DFT results

Calculations on Y2SnS [R-3m, no. 166] with HSEsol yield a Debye temperature from elastic wave velocities of 205.9 K.
With GGA-PBEsol, we obtain for half-Heusler NbIrGe [F-43m] (+3% uniaxial strain along [111]) an E_strain of 11.60 meV atom⁻¹ and a uniaxial stress (tension positive) of 7.138 GPa.
Calculations on ordered Cd0.6Mg0.4S0.2Te0.8 [R3m, no. 160] with SevenNet-l3i5 (machine-learned potential) yield a frequency of the lowest Γ-point optical mode (negative values denote imaginary frequencies) of 22.04 cm⁻¹.
Calculations on Mg3Hf2Ru [P4/mmm] with r²SCAN yield a ρλ along the c-axis of 22.57 10⁻¹⁶ Ω m².
Calculations on In2GaNSb2 [P3m1, no. 156] with LDA yield a mean atomic volume of 25.0 Å3/atom.
With r²SCAN, we obtain for KCuCl2 [I-42d, no. 122] a frequency of the lowest Γ-point optical mode (negative values denote imaginary frequencies) of 46.80 cm⁻¹, a mean clamped-ion dielectric constant of 3.133 and an isotropically averaged refractive index n(λ → ∞) of 1.770.
Calculations on Hf2N2Se [P63/mmc] (-0.75% biaxial strain in the (0001) plane) with GGA-PBEsol yield an E_strain of 1.883 meV atom⁻¹ and a mean in-plane stress σ_∥ (positive = tensile) of -2.782 GPa.
Calculations on Tl3SbSe3 [R3m, no. 160] (on the lattice of Tl3AsSe3) with TPSSh yield a calculated energy band gap of 1.07 eV.
Calculations on ordered MgZn0.5Cd0.5TiO4 [Imm2, no. 44] with r²SCAN yield a mean atomic volume of 11.2 Å3/atom.
With r²SCAN, we obtain for ordered Si0.25Ge0.75O2 [P-4, no. 81] (-2.4% biaxial strain in the (001) plane) an E_strain of 1.987 meV atom⁻¹ and a mean in-plane stress σ_∥ (positive = tensile) of -0.844 GPa.
With GGA-PBEsol, we obtain for ordered Mg0.5Hg0.25Zn0.25S [P-4m2, no. 115] a bulk modulus B_0 of 63 GPa.
With LDA, we obtain for ordered HfRhAs0.5P0.5 [P-4m2, no. 115] an electron band mass of 0.23 mₑ.
Calculations on NaAu3TiS4 [P-43m, no. 215] with PET-MAD-S 1.6 (machine-learned potential) yield a mean atomic volume of 23.0 Å3/atom.
With GGA-PBEsol, we obtain for alpha-PbO2-type GeO2 (-0.75% biaxial strain in the (001) plane) a low-frequency dielectric constant of 13.7. Measurements on unstrained GeO2 (P42/mnm) find a static permittivity of 14.5 (single crystal, in the basal plane, infrared reflectance).
With optB88-vdW, we obtain for YZnAs [P-6m2, no. 187] an electronic DOS in a window of about ±0.2 eV centered on the Fermi energy of 0.189 states/eV per atom and a ⟨v_F⟩ of 4.997 10⁵ m/s.
Calculations on Ni2CuAl3 [P-3m1, no. 164] with mBEEF yield a formation energy per atom of -0.64 eV/atom.
Calculations on ordered Mg0.5Zn0.5KF3 [Fm-3m, no. 225] with SevenNet-l3i5 (machine-learned potential) yield a formation energy per atom of -2.97 eV/atom.
Calculations on ordered PbS0.25Se0.5Te0.25 [P2/m, no. 10] (-0.8% biaxial strain in the (001) plane) with PET-OMat-S (machine-learned potential) (remark: without LO-TO splitting) yield a highest Γ-point phonon frequency of 158 cm⁻¹.
Calculations on ordered AlP0.5As0.25Sb0.25 [I-4, no. 82] with HSE yield a calculated direct gap E_g,dir of 1.841 eV.
With GAM, we obtain for CaCu2In [P4/mmm, no. 123] a frequency of the lowest Γ-point optical mode (negative values denote imaginary frequencies) of 63.84 cm⁻¹.
With MS2, we obtain for Cu3Ni [Fm-3m, no. 225] an electronic DOS in a window of about ±0.2 eV centered on the Fermi energy of 0.426 states/eV per atom and a ⟨v_F⟩ of 5.848 10⁵ m/s.
With r²SCAN, we obtain for PtNi5 [Cmmm, no. 65] a mean atomic volume of 11.4 Å3/atom.
With LDA, we obtain for HP1-SiS2 [P21/c] (at 2 GPa) a mean atomic volume of 19.5 Å3/atom. When SiS2 (I-42d) at ambient pressure is measured, the volume is 21.34 Å³/atom (diffraction).
Calculations on Ti3Cu2 [I4/mmm, no. 139] (at 4 GPa) with EAM (force field) yield a mean atomic volume of 14.9 Å3/atom.